Computed values

nickel selenide (NiSe) [R3m], (112̄0) surface, 19.7 Å thick layer | GGA-PBEsol | work function 4.95 eV
NbSiC₂, (112̄0) slab, around 8 Å in thickness | r²SCAN | work function 3.99 eV
Nb₂W₂MoS₁₀, two-dimensional (2D) nanosheet | LDA | work function 6.04 eV
1T-NiTe2 [P-3m1], (11-20) surface, 5.8 Å film | GGA-PBE | work function 4.72 eV [experiment: NiTe2 (P-3m1): work function = 4.5 eV (single crystal, (0001) face, 300 K, low-energy cutoff in two-photon photoemission)]
hcp silver, (0001) surface, 11.8 Å thick layer | GGA-PBEsol | work function 4.60 eV [experiment: Ag (Fm-3m): work function = 4.26 eV (flagged relatively uncertain, photoemission)]
IrCuAl₂, (110) slab, around 8 Å in thickness | GGA-PBE | work function 4.77 eV
NiAs-type SnCu [P6₃/mmc], (101̄0) surface, 14.3 Å thick layer | GGA-PBEsol | work function 4.40 eV
NiCuAl [P3m1], (11-20) surface, 4.0 Å film | GGA-PBEsol | work function 4.47 eV
delta′-dititanium nitride [I4₁/amd], (100) surface, 10.3 Å thick layer | GGA-PBEsol | work function 3.33 eV
NiCu₅ [C2/m], (100) surface, 18.4 Å thick layer | GGA-PBE | work function 4.76 eV
C54 titanium digermanide [Fddd], (100) surface, 3.7 Å thick layer | BLYP | work function 3.52 eV
copper (Cu), (110) surface, 5.1 Å thick layer | GGA-PBEsol | work function 4.56 eV [experiment: work function = 4.48 eV (fcc, single crystal, (110) face, photoemission)]
D1a WNi₄, (110) surface, 4.0 Å thick layer | GGA-PBE | work function 4.42 eV
CeCu₂SiGe [I4mm], (100) surface, 4.1 Å thick layer | r²SCAN (remark: doubtful: the cell isn't fully relaxed) | work function 3.77 eV
TaWMo [Fmm2], (010) surface, 4.5 Å thick layer | GGA-PBEsol | work function 4.67 eV
CrRuCuIn [P4mm], (110) surface, 6.8 Å thick layer | GGA-PBEsol (remark: not the ground state; doubtful) | work function 4.69 eV
TaNb₂CN₂ [Imm2], (010) surface, 8.8 Å thick layer | r²SCAN | work function 2.84 eV
Fe2CoNi [Pmmm], (110) surface, 4.0 Å film | GGA-PBEsol | work function 4.93 eV
WSSe, Bi substituting for Se in a sheet, 25% Bi | MS2 (remark: doubtful) | work function 4.64 eV
CoCuAl [F4̄3m], (110) surface, 5.8 Å thick layer | GGA-PBEsol (remark: doubtful) | work function 4.58 eV
Ge₂SiC [R3m], (112̄0) surface, 7.1 Å thick layer | GGA-PBE | work function 4.56 eV
rock-salt TiC [Fm-3m], (001) surface, 6.4 Å film | r²SCAN+rVV10 (remark: doubtful) | work function 4.45 eV [experiment: work function = 3.8 eV ((001) face, experiment quoted from Oshima et al.)]
HfTi3N4 [C2/m], (010) surface, 7.7 Å film | GGA-PBE | work function 3.16 eV
PdPt3 [Pm-3m], (111) surface, 4.6 Å film | GGA-PBE | work function 5.50 eV